| formula | space group | system | expt. | functional | remark | result |
|---|---|---|---|---|---|---|
| Pd2Pt2Cu5Au11 | C2/m | (001) surface, slab: large | - | RPBE | - | H adsorption energy (RPBE) 0.22 eV; O adsorption energy (RPBE) 2.10 eV; RPBE adsorption energy of H relative to that of O -1.88 eV |
| SrGe4O9 | P321, trigonal | - | volume 12.60 Å³/atom (293 K, diffraction) | r²SCAN | - | volume per atom 12.7 Å³ per atom |
| Ti3TcRu2 | Cmmm, orthorhombic | - | - | r²SCAN | - | volume per atom 14.5 Å³ per atom |
| Ra6Pt2Se | C2/m, monoclinic | - | - | r²SCAN | - | bulk modulus K 14 GPa |
| Ni6RuZn | P4/mmm, tetragonal | - | - | r²SCAN | - | E_form -0.03 eV per atom |
| cuspidine-type La4Ga2O9 | - | - | - | r²SCAN | - | bulk modulus K 116 GPa |
| MgWN2 | P31 | - | - | HSE | - | calculated smallest direct gap 2.03 eV |
| SrLaAlGeO6 | F-43m, cubic | - | - | r²SCAN | - | electron density-of-states effective mass 0.38 mₑ; valence-band DOS effective mass 4.99 mₑ; smallest splitting between the lowest and next conduction bands near the conduction band minimum 0.60 eV; m*_e along the lightest axis 0.38 mₑ; largest principal value of the conduction-band effective mass tensor 0.38 mₑ; absolute CBM offset between spin channels 0.00 eV |
| CuHgBe2InTe5 | C2, monoclinic | - | - | HSE | - | calculated smallest direct gap 1.69 eV; calculated band-gap energy (incl. SOC) 1.44 eV; crystallographic density D_x 6.18 g cm⁻³; decomposition energy (negative if stable) 35 meV atom⁻¹ |
| Zr3C2Bi3 | C2/m, monoclinic | (001) facet | - | r²SCAN | - | surface energy per unit area 0.08 J/m2 |
| Fe2TaSi | Fm-3m, cubic | - | - | r²SCAN | - | E_form -0.29 eV per atom |
| VRu3Ir2 | Cmcm | - | - | r²SCAN | - | crystallographic density D_x 15.03 g cm⁻³; decomposition energy (negative if stable) 2 meV atom⁻¹; cohesive energy (E_coh) 6.59 eV per atom; density of states at the Fermi level 0.65 per eV per atom |
| K2AgVSe4 | Fddd | - | - | r2SCAN+rVV10 | - | E_form -0.99 eV per atom |
| GdMg11FeSi11O36 | P1, triclinic | - | - | r²SCAN | - | E_form -2.87 eV per atom |
| Cd16S15 | I-43m | - | - | r2SCAN+rVV10 | - | volume per atom 24.5 Å³ per atom |
| ordered MgTe0.2Se0.6S0.2 | R3m, rhombohedral | (11-20) facet | - | r2SCAN+rVV10 | - | surface energy per unit area 0.87 J/m2 |
| Y2O2Se | I4/mmm, tetragonal | N at the O position | - | r2SCAN+rVV10, against HSE06's band edges | - | dopant acceptor level above the VBM 0.61 eV; min(E_T − E_V, E_C − E_T) for the deepest defect level 0.61 eV |
| cubic Zn2Ti3O8 | - | (100) facet | - | r²SCAN | on (100), C next to Zn, H to O | E_FS(CH4 dissociation, adjacent fragments, r²SCAN) -0.01 eV |
| KAg2Se2 | P4/mmm, tetragonal | spin-restricted | - | r²SCAN | - | E_form -0.53 eV per atom |
| CdAl2GeAs4 | P-42m, tetragonal | - | - | r²SCAN | - | modulus of elasticity in shear 36 GPa; elastic modulus 92 GPa |
| Bi3SbS6 | Cm, monoclinic | - | - | r2SCAN+D4 | - | volume per atom 26.8 Å³ per atom |
| La3Zn3Ge2SbO14 | P321, trigonal | - | La3Zn3Ge2SbO14 (C2): volume 13.53 Å³/atom (diffraction) | r²SCAN | - | volume per atom 13.7 Å³ per atom |
| Ca15ScSbO3(SeO3)15 | P1, triclinic | - | - | r2SCANh | - | volume per atom 14.0 Å³ per atom |
| Hf5Sb3 | I4/mcm, tetragonal | - | - | r²SCAN | - | bulk modulus K 125 GPa |
| ZnBe2S3 | Cmc21, orthorhombic | (110) facet | - | r²SCAN | - | surface energy per unit area 0.58 J/m2 |
| Ir2Ga | P2/m, monoclinic | (100) facet | - | r²SCAN | - | workfunction 5.18 eV |
| Hf2Sb | Pnnm, orthorhombic | neutral Hf vacancy defect | - | r²SCAN | - | change in net magnetic moment per vacancy 0.00 μB |
| InS | Cm | - | - | GGA-PBEsol | - | magnetic moment 0.00 μB/atom |
| NaCd26Se26At | F-43m, cubic | - | - | HSE | - | crystallographic density D_x 5.43 g cm⁻³; decomposition energy (negative if stable) 20 meV atom⁻¹ |
| ordered ScGa0.5Al0.5Te3 | Pmn21, orthorhombic | H interstitial | - | the study of a defect (r2SCAN, against HSE06's band edges) | - | defect formation energy at mid-gap under the most favorable growth conditions 1.62 eV |
| ordered HgIn1.5Al0.5SnP4 | P-4, tetragonal | - | - | r2SCAN+rVV10 | - | volume per atom 24.6 Å³ per atom |
| ScNb2Os4Al | P4/mmm, tetragonal | - | - | r²SCAN | - | modulus of elasticity in shear 136 GPa; elastic modulus 346 GPa |